Simulation summary

Calculations on C8H8I4 (P21/c) (+1% uniaxial strain along [010]) with rVV10 yield a mean atomic volume of 15.2 Å^3/atom.

Measurements on Br (Cmce) find a volume of 33.99 Å³/atom (250 K, diffraction). Calculations on Br (Cmce) with r2SCAN+D3(BJ) yield a mean atomic volume of 31.2 Å^3/atom.

With PET-OMat-S (machine-learned potential), we obtain for NiPt3 (P4/nmm) a mean atomic volume of 14.4 Å^3/atom.

In experiments on CCl3F3Si (C2/m), the volume is 21.24 Å³/atom (diffraction). Calculations on CCl3F3Si (C2/m) with SevenNet-l3i5+D3(BJ) (machine-learned potential) yield a mean atomic volume of 21.5 Å^3/atom.